| formula | space group | measured | theory | computed band gap [eV] |
|---|---|---|---|---|
| CuInSSe | No. 24 | CuInSSe (alloy, I-42d): band gap = 1.2 eV | DD-RSH-CAM with spin-orbit coupling | 1.29 |